DFT results

skutterudite cobalt triarsenide [Im3̄, #204], at the r2SCAN geometry | r2SCANh | calculated energy gap: 0.64 eV [measured: band gap 0.18 eV (skutterudite, polycrystal, hot-pressed, thermal gap from resistivity)]
Pb₃BiV₃O₁₂ [Cc, #9] | vdW-DF2 | calculated energy gap: 2.60 eV
orthorhombic lanthanum orthoferrite [Pnma, #62] | BLYP | calculated energy gap: 0.66 eV
tetragonal TlSe [I4/mcm] | GGA-PBE | calculated energy gap: 0.20 eV [measured: band gap 0.74 eV (298 K)]
bismuth copper selenium oxide [P4/nmm, #129] | vdW-DF-cx | calculated energy gap: 0.32 eV [measured: band gap 0.82 eV (ZrSiCuAs type)]
Ba3Tb2P4S16 [Pbcn] | HSEsol (remark: 4f levels left out) | calculated energy gap: 3.33 eV
orthorhombic LaGaO3 [Pnma] | r²SCAN | calculated energy gap: 4.31 eV [measured: band gap 4.4 eV (orthorhombic perovskite)]
silver tungsten oxide [Pnn2, #34], at the r2SCAN geometry | HISS | calculated energy gap: 3.60 eV [measured: optical gap 3.22 eV (at an unstated temperature, on a commercial sample)]
Rb₅Li₆B₁₁O₂₂ [C2, #5] | PBE+D3 | calculated energy gap: 4.50 eV
calcium metavanadate [C2/m, #12] | HSEsol | calculated energy gap: 4.66 eV
zinc-blende aluminium arsenide [F4̄3m, #216], at the r2SCAN geometry | PBE0 | calculated energy gap: 2.75 eV [measured: band gap 2.15 eV (zinc blende, 300 K, indirect)]
wakefieldite (cerium orthovanadate) | revTPSS | calculated energy gap: 0.00 eV [measured: band gap 1.8 eV (powder, diffuse reflectance)]
zirconium orthosilicate [I4₁/amd, #141], at the r2SCAN geometry | CAM-B3LYP | calculated energy gap: 9.79 eV [measured: band gap 6.5 eV (body-centred tetragonal, approximate)]
lithium triniobate [P2₁/c, #14] | r2SCANh | calculated energy gap: 4.48 eV [measured: band gap 3.76 eV (powder, diffuse reflectance)]
SnP₂S₆ [R3, #146], structure relaxed with r2SCAN+rVV10 | QSGW with the vertex | calculated energy gap: 2.57 eV [measured: band gap 2.3 eV (layered rhombohedral R3, single crystal, UV-Vis-NIR transmission)]
SmAlO3 [Pnma] | HSEsol (remark: 4f levels left out) | calculated energy gap: 6.26 eV
spinel MnFe2O4 [Fd-3m] | r2SCANh | calculated energy gap: 1.11 eV [measured: MnFe2O4 (Fd-3m): optical gap 1.5 eV (nanostructure, 6 nm, diffuse reflectance)]
thorium oxide [Fm3̄m, #225], at the r2SCAN geometry | HSE06 | calculated energy gap: 6.12 eV [measured: band gap 5.75 eV]
caesium nitrate [P3₁, #144] | HSE06 | calculated energy gap: 5.53 eV
Zn₂Mo₃O₈ [P6₃mc, #186], cell and ions relaxed in r2SCAN+U | GLLB-SC | calculated energy gap: 2.71 eV [measured: band gap 1.75 eV (polar hexagonal A2Mo3O8 (kamiokite type), single crystal, optical transmittance)]
InPS₄ [I4̄, #82] | HSEsol | calculated energy gap: 3.50 eV [measured: band gap 3.44 eV]
cubic gallium(III) arsenide, at the r2SCAN geometry | r2SCAN's gap plus its shift to 300 K, by r2SCAN's harmonic phonons, and in part a learned potential's expansion of a structure that it relaxed and DFT didn't | calculated energy gap: 0.82 eV [measured: band gap 1.42 eV (cubic, direct)]
lithium orthothiogermanate [Pnma, #62], at the r2SCAN geometry | r2SCANh | calculated energy gap: 3.60 eV [measured: band gap 4.13 eV (orthorhombic)]
RbSb [P2₁2₁2₁, #19] | HSE06, corrected for spin-orbit coupling | calculated energy gap: 1.05 eV [measured: band gap 0.88 eV]